Computed values

Ta2WMoSe8 (P3m1), S substituting for Se (site 1 of 8), 1 in 24 / rVV10 / DOS within ~0.4 eV of E$_{F}$ 0.380 states/eV per atom
Ca$_{2}$NBr (11-20) surface (R-3m), 7.3 Å thick film / rSCAN / calculated min. direct gap 1.515 eV
Hg$_{4}$MgSTe$_{4}$ (100) surface (Imm2), 9.1 Å thick film / PBEsol / specific surface energy 0.23 J/m^2
CrCu$_{2}$S$_{4}$ (P-42m), sheet, 3L / HISS / calculated energy gap 1.44 eV
RhPdCaGe$_{2}$ (I-4m2), neutral Ge vacancy (VGe), relative to the pure elements, supercell of 25 atoms / PET-MAD-S 1.6 (machine-learned potential) / formation energy E$_{f}$ 1.82 eV
ScAlN2, (001) film, about 8 Å thick ({100} on the underlying cubic axes), with Ga for the outermost Sc / optB86b-vdW / ionization potential 4.99 eV
Hg$_{2}$Cd$_{2}$ZnSe$_{2}$Te$_{3}$ (Cm) / HSE06 / formation energy -0.49 eV/atom
BaLi$_{2}$SiTe$_{4}$ (I-42m) / HSEsol / effective mass of electrons 0.32 m0
ScNbGe, (001) film, about 7 Å thick (on the ordered crystal's own axes) / r²SCAN / calculated energy gap 0.00 eV
orthorhombic NiGe (100) surface, 10.6 Å thick film / LDA / DOS within ~0.2 eV of E$_{F}$ 0.453 states/eV per atom
Al$_{6}$CuAg (Fm-3m), neutral antisite Cu on the Al sublattice (CuAl), 32-atom simulation cell / HSE06 (remark: doubtful) / DOS within ~0.4 eV of E$_{F}$ 0.313 states/eV per atom
Ti$_{4}$Pb$_{2}$O$_{9}$F$_{2}$ (C2/m) / PBEsol / calculated energy gap 2.32 eV; vs experiment: optical gap = 3.0 eV (at an unstated temperature, by diffuse reflectance spectroscopy)